Simulation summary

[PET-OMAD-S (machine-learned potential)] PbSi3C2Ge2 (Pm), at 20 GPa: cell volume per atom = 14.0 A^3/atom
[r2SCAN] SrCaRu₂O₆ (Imm2): cell volume per atom = 11.9 A^3/atom
[PBEsol] rock-salt mercury telluride: cell volume per atom = 27.1 A^3/atom; vs measured: HgTe (F-43m): volume = 33.70 Å³/atom (diffraction)
[SevenNet-0 (machine-learned potential)] hexagonal lanthanum oxide (P3̄m1): cell volume per atom = 16.6 A^3/atom; vs measured: La2O3 (Ia-3): volume = 18.62 Å³/atom (diffraction)
[PET-OMat-S (machine-learned potential)] Cd₄ZnHgTe₆ (Pm), uniaxial [010] strain of +0.75%: cell volume per atom = 35.3 A^3/atom
[MACE-MPA-0 (machine-learned potential)] HfSi₇C₈ (P3m1): cell volume per atom = 11.3 A^3/atom
[PBEsol] MoTiN2 (P4/mmm), at 2.5 GPa: cell volume per atom = 9.5 A^3/atom
[PET-OMat-S (machine-learned potential)] CuCrHfSe₄ (P2/m), uniaxial [001] strain of +2%: cell volume per atom = 21.1 A^3/atom
[PBE] Cu₂SSe (R3m): cell volume per atom = 19.5 A^3/atom
[MACE-MPA-0+D3(BJ) (machine-learned potential)] cubic K2SiF6 (Fm-3m): cell volume per atom = 14.9 A^3/atom; vs measured: volume = 14.95 Å³/atom (298 K, diffraction)
[PBEsol] Cd2AsI (P-6m2): cell volume per atom = 26.1 A^3/atom
[PBEsol] AlTaO4 (C2/c): cell volume per atom = 9.4 A^3/atom; vs measured: AlTaO4 (C2/m): volume = 11.73 Å³/atom (diffraction)
[PBE+D3(BJ)] cubic spinel germanium nitride: cell volume per atom = 10.2 A^3/atom
[SevenNet-0 (machine-learned potential)] CdP₂ (cadmium diphosphide) (I4₁22): cell volume per atom = 23.3 A^3/atom; vs measured: CdP2 (Pna21): volume = 23.07 Å³/atom (diffraction)
[AM05] zinc-blende GaAs (F-43m): cell volume per atom = 22.8 A^3/atom; vs measured: volume = 22.59 Å³/atom (diffraction)
[PBEsol] Si₂GeN₄ (P2₁/m), biaxially strained by -1.2% in the (100) plane: cell volume per atom = 10.9 A^3/atom
[Stillinger-Weber (force field)] Zn₃SeTe₂ (P3m1): cell volume per atom = 26.5 A^3/atom
[PET-MAD-S 1.6 (machine-learned potential)] HfZrTiGeO₈ (I4̄), uniaxial [001] strain of +0.75%: cell volume per atom = 10.6 A^3/atom
[LDA] half-Heusler HfCoBi: cell volume per atom = 18.4 A^3/atom
[PET-OMat-S (machine-learned potential)] Co2Pt3Ni (C2/m), -1% biaxial strain in the (001) plane: cell volume per atom = 13.4 A^3/atom
[r2SCAN] Pb₂CGe (R3m): cell volume per atom = 25.2 A^3/atom
[GFN1-xTB (tight binding)] Ga₅N₄As (R3m): cell volume per atom = 15.0 A^3/atom
[MACE-MPA-0 (machine-learned potential)] CuMgO₂ (P6̄m2): cell volume per atom = 11.2 A^3/atom
[MACE-MPA-0 (machine-learned potential)] Ir4GeSi (R-3m): cell volume per atom = 15.6 A^3/atom